Simulation summary

DFT-PBEsol predicts that B at the C position in ordered Si$_{1.5}$Ge$_{0.5}$C (space group Imm2, orthorhombic) (doped with 25% boron) has a density of states within about 0.4 eV of the Fermi level of 0.077 states/eV per atom.

r2SCAN+SOC gives Sb at the Sn position in SnCd$_2$Se$_3$ (space group P$\bar{3}$m1, trigonal) (1 out of 4) a density of states within about 0.4 eV of the Fermi level of 0.127 states/eV per atom.

DFT (LDA) gives Sn$_2$MoNbS$_5$Se$_3$ (space group Cm, monoclinic) (remark: doubtful: the average over energy may be far from the value at the Fermi level itself, and can even change the other way) a density of states within about 0.4 eV of the Fermi level of 0.445 states/eV per atom.

r2SCAN+rVV10 predicts that O at the N position (next to 6 Ti) in ordered Zr$_{0.4}$Ti$_{0.6}$N (space group R$\bar{3}$m, rhombohedral) (doped with 6.67% oxygen) has a density of states within about 0.4 eV of the Fermi level of 0.380 states/eV per atom.

DFT (r2SCAN) predicts that a neutral B vacancy defect in orthorhombic osmium diboride (space group Pmmn, orthorhombic) (24-atom host supercell) has a density of states within about 0.4 eV of the Fermi level of 0.174 states/eV per atom.

DFT (r2SCAN) gives FeSi-type AlPt (remark: doubtful) a density of states within about 0.4 eV of the Fermi level of 0.163 states/eV per atom.

DFT-PBEsol gives N at the C position (site 1 of 2) in Si$_5$C$_3$Ge$_2$ (space group I$\bar{4}$m2, tetragonal) (doped with 6.67% nitrogen) a density of states within about 0.4 eV of the Fermi level of 0.221 states/eV per atom.

DFT-PBE gives S at the As position (next to 3 Al and 1 Ga) in AlGaNAs (space group Pm, monoclinic) (doped with 25% sulfur) a density of states within about 0.4 eV of the Fermi level of 0.139 states/eV per atom.

optB88-vdW gives WNbS$_4$ (space group Pmma, orthorhombic) a density of states within about 0.4 eV of the Fermi level of 0.509 states/eV per atom.

optB88-vdW predicts that ordered Ta$_{0.5}$Nb$_{0.5}$P (space group Imm2, orthorhombic) has a density of states within about 0.4 eV of the Fermi level of 0.328 states/eV per atom.

DFT-PBEsol predicts that ordered Zr$_{0.5}$Ti$_{0.5}$N (space group P2/m, monoclinic) has a density of states within about 0.4 eV of the Fermi level of 0.374 states/eV per atom.

DFT (r2SCAN) gives SnZr$_2$Hf$_3$ (space group Pmm2, orthorhombic) a density of states within about 0.4 eV of the Fermi level of 0.831 states/eV per atom.

revPBE predicts that Se at the S position (5-fold site) in HgCuBa$_2$S$_4$ (space group P4/mmm, tetragonal) (1 out of 16) (remark: doubtful) has a density of states within about 0.4 eV of the Fermi level of 0.124 states/eV per atom.

optB88-vdW gives ZrAl (space group P$\bar{6}$m2, hexagonal) a density of states within about 0.4 eV of the Fermi level of 0.996 states/eV per atom.

AM05 gives Cd at the Al position (site 2 of 2) in Zr$_2$Al$_4$C$_5$ (space group R$\bar{3}$m, rhombohedral) (doped with 25% cadmium) a density of states within about 0.4 eV of the Fermi level of 0.332 states/eV per atom.

DFT (LDA) gives tetragonal MnCuAs a density of states within about 0.4 eV of the Fermi level of 0.417 states/eV per atom and a largest spin moment on one atom of 3.199 μB. Experiment gives MnCuAs (tetragonal Cu2Sb type, P4/nmm) an ordered moment of 3.6 μB (film, for Mn, 300 K, neutron diffraction).

DFT-PBE predicts that Zr4WC5 (space group R-3m) has a density of states within about 0.4 eV of the Fermi level of 0.244 states/eV per atom.

WC predicts that a neutral Si vacancy defect (site 1 of 4) in PdPt$_3$Si$_4$ (space group Pm, monoclinic) (32-atom host supercell) has a density of states within about 0.4 eV of the Fermi level of 0.237 states/eV per atom.

DFT (r2SCAN) predicts that MoTaSe$_2$Te$_2$ (space group P$\bar{6}$m2, hexagonal) (remark: doubtful) has a density of states within about 0.4 eV of the Fermi level of 0.494 states/eV per atom.

DFT (r2SCAN) predicts that fcc iridium has a density of states within about 0.4 eV of the Fermi level of 0.894 states/eV per atom, a Drude plasma energy (mean over directions) of 10.88 eV and a resistivity times mean free path, ρλ (mean over directions) of 3.697 10⁻¹⁶ Ω m². In the lab, Ir (Fm-3m) shows a product of resistivity and mean free path of 3.8 10⁻¹⁶ Ω m² (film, 295 K, by Fuchs' model, Fuchs-Sondheimer fit of resistivity against thickness).

DFT-PBEsol gives HfZrTiN3 (space group C2) a density of states within about 0.4 eV of the Fermi level of 0.390 states/eV per atom.

DFT-PBE predicts that Ba at the Y position in rock-salt yttrium monophosphide (1 out of 16) has a density of states within about 0.4 eV of the Fermi level of 0.166 states/eV per atom.

SCAN predicts that S substituting for N (next to 3 Al and 1 Ga) in GaAl3N2As2 (space group R3m) (1 in 8) has a density of states within about 0.4 eV of the Fermi level of 0.108 states/eV per atom.

DFT (LDA) gives the (010) face of MnP-type nickel monogermanide (3.4 Å thin film) a density of states within about 0.4 eV of the Fermi level of 0.652 states/eV per atom.